Calculated properties

Ba2RuNbO6 (P4/mmm), at 1.5 GPa by PBEsol -> V/N 12.9 Å3/atom
Ni$_{2}$Pt (No. 139), uniaxially strained by +1.6% along [110] by PET-OMat-S (machine-learned potential) -> V/N 12.6 Å3/atom
NiAs-type NiTe (No. 194), uniaxially strained by -1% along [0001] by LDA -> V/N 17.5 Å3/atom [observed: unstrained NiTe (P63/mmc): volume = 18.15 Å³/atom (diffraction)]
ZnPbS$_{2}$ (No. 160) by LDA -> V/N 24.7 Å3/atom
Zn$_{2}$CdNiO$_{4}$ (No. 38) by PBE -> V/N 13.9 Å3/atom
TiSrO$_{3}$ (No. 99) by r2SCAN+SOC (remark: doubtful) -> V/N 12.0 Å3/atom [observed: TiSrO3 (Pm-3m): volume = 11.91 Å³/atom (diffraction)]
SnSiO$_{4}$ (No. 65), under biaxial strain of +1% in the (001) plane by rigid-ion Morse (force field) -> V/N 10.2 Å3/atom
Zr$_{2}$Ba$_{2}$N$_{3}$F$_{3}$ (No. 115) by PBE -> V/N 16.2 Å3/atom